Computed values

When LiScS2 (I-42d, tetragonal) is calculated with HSE, the calculated least direct gap is 4.08 eV, the density is 2.10 g/cm³ and the energy above competing phases is 201 meV/atom.
We ran GGA-PBE on NaCo5O8 (F-43m, cubic) and found that its formation energy is -1.08 eV/atom.
We ran evGW0 on anti-Ruddlesden–Popper Ba4As2O (I4/mmm) and found that its calculated band gap is 1.72 eV.
When rock-salt lanthanum monotelluride (Fm-3m, cubic) (compare: elements) is calculated with LDA, the volume in LDA is 31.91 Å³ per atom and the formation energy in LDA is -1.616 eV per atom. Experimentally, it has a volume of 33.22 Å³/atom (diffraction) and a formation enthalpy of -279.2 kJ/mol, or -1.447 eV/atom (298 K, Knudsen effusion mass spectrometry).
When Yb2NiGa (Amm2, orthorhombic) is calculated with r²SCAN, the density is 8.97 g/cm³, the energy above competing phases is 60 meV/atom, the cohesive energy is 3.31 eV/atom and the states at Fermi level is 0.93 per eV per atom.
We ran r²SCAN on Li2CdGe (F-43m, cubic) and found that its shear modulus is 34 GPa and its Young's modulus is 82 GPa.
We ran r²SCAN on CrCo4Ga2Si (P4/mmm, tetragonal) and found that its shear modulus is 99 GPa and its Young's modulus is 256 GPa.
When Sn2GeAs2 (P-3m1) is calculated with r²SCAN, the density is 5.31 g/cm³, the energy above competing phases is 22 meV/atom, the cohesive energy is 3.27 eV/atom and the states at Fermi level is 0.007 per eV per atom.
We ran r²SCAN on NaTaO2 (R3m, rhombohedral) and found that its bulk modulus is 168 GPa.
When Ba4Fe3TiO12 (Im-3, cubic) is calculated with r²SCAN, the energy above competing phases is 51 meV/atom.
We ran HSE on HfTeSe (P3m1) and found that its calculated least direct gap is 1.32 eV.
We ran r²SCAN+rVV10 on Mn3Cl8 (C2/m, monoclinic) (remark: the magnetic order is undecided) and found that its magnetic moment is 0.28 μB/atom.
When CsNi(SeH)Se (P21/m) is calculated with r²SCAN, the density is 4.27 g/cm³, the energy above competing phases is 74 meV/atom and the cohesive energy is 3.14 eV/atom.
We ran GGA-PBE on U4Tc7Ge6 (Im-3m) and found that its magnetic moment is 0.08 μB/atom.
When Gd2Co6Ni11 (R-3m, rhombohedral) is calculated with GGA-PBE, the magnetic moment is 0.01 μB/atom.
We ran r²SCAN on MgIn2ZrN4 (Pmn21, orthorhombic) and found that its formation energy is -0.77 eV/atom.
When Fe2VF6 (P42/mnm, tetragonal) is calculated with r²SCAN+U, the formation energy is -2.69 eV/atom.
When VRhPd2 (Cmcm, orthorhombic) is calculated with r²SCAN, the formation energy is -0.27 eV/atom.
We ran r²SCAN on KNa3HgTe3 (Pmm2) and found that its formation energy is -0.88 eV/atom.
When FeCo3P2 (P4mm, tetragonal) is calculated with r²SCAN, the largest atomic moment is 2.49 μB, the magnetisation is 0.00 T, the size of the spin polarisation at Fermi level is 0.0 % and the lead of parallel spins over the best other order is -6 meV per magnetic atom.
When Ba4Zr3TiO12 (P4/mmm, tetragonal) is calculated with HSE, the magnetic moment is 0.00 μB/atom.
When Li2PtO3 (lithium platinate) (C2/m, monoclinic) is calculated with r²SCAN, the density is 7.67 g/cm³ and the cohesive energy is 4.39 eV/atom.
We ran r²SCAN on AgRhTiS4 (Imma) and found that its magnetic moment is 0.00 μB/atom.
When Mn2Co4GaSi (P4/mmm) is calculated with r²SCAN, the density is 8.27 g/cm³, the energy above competing phases is -7 meV/atom, the cohesive energy is 4.48 eV/atom and the states at Fermi level is 0.40 per eV per atom.
When MgFeScS4 (Imma, orthorhombic) is calculated with r²SCAN, the formation energy is -1.39 eV/atom.
We ran r²SCAN on SrCrHO2 (Ama2, orthorhombic) and found that its formation energy is -2.11 eV/atom.
When CuOCN (R3m, rhombohedral) is calculated with r²SCAN+rVV10, the density is 3.56 g/cm³, the energy above competing phases is 291 meV/atom and the cohesive energy is 5.10 eV/atom.
When Li4CoTeO6 (C2, monoclinic) is calculated with r²SCAN+U (remark: the magnetic order is undecided), the magnetic moment is 0.25 μB/atom.
We ran r²SCAN on Y3Pt3Ga8 (C2/m, monoclinic) and found that its volume is 18.0 Å³/atom.
When Cs2Hf2O5 (Fddd, orthorhombic) is calculated with GGA-PBE, the magnetic moment is 0.00 μB/atom.
When Ce3Th2O10 (R-3m) is calculated with r²SCAN, the formation energy is -3.90 eV/atom.
We ran HSE on NaAg(OH)2 (C2/m, monoclinic) and found that its energy above competing phases is 7 meV/atom.